crystal  space group  system  functional  remark  result  lab value
PbSiGe₂  R3m  -3% biaxial strain parallel to (11-20)  DFT-PBE  -  energy relative to the unstrained cell 15.68 meV/atom; mean in-plane stress, positive in tension -3.096 GPa  -
WS2  P63/mmc  -2% biaxial strain in the (0001) plane  GFN1-xTB (tight binding)  without LO-TO splitting  highest zone-center phonon frequency 461 cm-1  WS2 (P63/mmc): highest zone-centre phonon 438 cm⁻¹ (at 300 K, by infrared reflectance, on a pressed pellet)
ordered GaTe₀.₂₅Se₀.₇₅  P3m1  [1-100] axis strained uniaxially by +0.75%  HSE06@PBE  -  calculated band gap 1.02 eV  -
2H-silicon carbide  P6₃mc  -  GW (G0W0@PBE)  -  calculated band gap 3.13 eV  band gap 3.3 eV (2H, indirect)
Hf₅Pt₃Si₈  Pm  -  LAK  -  density of states within about 0.4 eV of the Fermi level 0.322 states/eV per atom  -
distrontium cuprate  Immm  using the Ca₂CuO₃ cell parameters  PW91  -  density of states within about 0.2 eV of the Fermi level 0.106 states/eV per atom  -
Mg₅In  P-62m  -  DFT-PBE  doubtful  density of states within about 0.2 eV of the Fermi level 0.447 states/eV per atom  -
H₄NF  P6₃mc  strained +2.25% in shear between [1-100] and [0001]  HSE06@PBE  -  calculated band gap 7.96 eV  -
Y₂Li₂MgSn  P-6m2  -  PET-OMat-S (machine-learned potential)  -  shear modulus (Hill average) 22.17 GPa; Young's modulus (Hill average) 56.10 GPa; Poisson's ratio (Hill average) 0.265; longitudinal speed of sound in a polycrystal 4.270 km/s; transverse speed of sound in a polycrystal 2.414 km/s; elastic Debye temperature 275.8 K  -
Ni₃Ag₂Cu₃Al₄  P3m1  -  MACE-MPA-0 (machine-learned potential)  without LO-TO splitting  highest zone-center phonon frequency 304 cm-1  -
fcc zirconium  -  -  DFT-PBEsol  -  density of states within about 0.2 eV of the Fermi level 1.413 states/eV per atom; mean Fermi velocity 5.201 10⁵ m/s  -
Bi₄PO₄Cl  C2/m  -  AM05  -  calculated smallest direct gap 0.296 eV  -
CdSnPBi  R3m  -  DFT-PBEsol  -  formation energy 0.03 eV/atom  -
half-Heusler zirconium nickel tin  -  +2% biaxial strain parallel to (001)  PET-MAD-S 1.6 (machine-learned potential)  -  volume 19.6 Å³/atom  unstrained ZrNiSn (F-43m): volume 18.91 Å³/atom (diffraction)
GeSc₂SeTe₃  Imm2  -  AM05  doubtful: the gap is so narrow that the bands may be inverted  mean electron effective mass 0.45 m_e  -
GeGaSbTe4  -  sheet  DFT-PBEsol  -  density of states within about 0.2 eV of the Fermi level 0.386 states/eV per atom  -
Mn3TlO4  Fm-3m  -  PBE+U  -  net magnetic moment 1.52 μB/atom  -
Pb₂HfSnO₆  Fm-3m  -  DFT-PBEsol  -  formation energy -2.07 eV/atom  -
Ga3AsP2O12  C2  +1.6% biaxial strain in the (001) plane  HSE06@PBE  -  calculated smallest direct gap 5.883 eV  -
Pb₂BiVO₆  Amm2  -  SCAN  -  hole mass (harmonic mean over directions) 0.787 m_e  -
W₂MoO₉  Cmmm  -  DFT-PBE  doubtful: the gap is so narrow that the bands may be inverted  mean electron effective mass 0.24 m_e  -
sodium hexachlorostannate  Fm-3m  -  DFT-PBE  -  mean electron effective mass 0.46 m_e  -
LuAuSn  F-43m  -  DFT-r2SCAN  -  shear modulus (Hill average) 48.70 GPa; Young's modulus (Hill average) 125.0 GPa; elastic constant C11 148.6 GPa; elastic constant C12 70.06 GPa; elastic constant C44 56.23 GPa; Poisson's ratio (Hill average) 0.283  -
TiSe2  -  sheet, +0.5% biaxial strain in its plane  DFT-PBE  -  density of states within about 0.2 eV of the Fermi level 0.261 states/eV per atom; energy relative to the unstrained cell -0.047 meV/atom; mean in-plane stress, positive in tension 0.359 N/m  -
Co4C2AsCl  P-6m2  at 4 GPa  DFT-PBEsol  -  volume 10.4 Å³/atom  -
CoAg  P-6m2  -  DFT-PBEsol  -  lattice constant a 2.665 Å; lattice constant c 4.479 Å; density 10.05 g/cm³; mean distance to the nearest neighbour 2.665 Å  -
ordered In₀.₇₅Al₀.₂₅P  P-43m  -  r2SCAN+D3(BJ)-ATM  -  calculated band gap 1.76 eV  In0.75Al0.25P (alloy, P63mc): band gap 2.05 eV (nanostructure, 300 K, cathodoluminescence)
ZrSnS₂Se₂  P2/m  -  optB88-vdW  -  calculated band gap 0.00 eV  -
HgTe  P3221  -  PBE0  -  calculated band gap 1.71 eV  HgTe (phase not stated): band gap 0.0 eV (zero-gap material)
NiCo2Se4  Fd-3m  -  DFT-r2SCAN  -  density of states within about 0.4 eV of the Fermi level 0.474 states/eV per atom  -
tetragonal zirconium oxysulfide  P4/nmm  -  DFT-PBEsol  -  lattice constant a 3.569 Å; lattice constant c 6.329 Å; density 5.737 g/cm³; mean distance to the nearest neighbour 2.357 Å  ZrOS (cubic, P213): density 4.87 g/cm³
PbPSe₃  -  sheet  PET-OMAD-S (machine-learned potential)  -  formation energy -0.27 eV/atom  -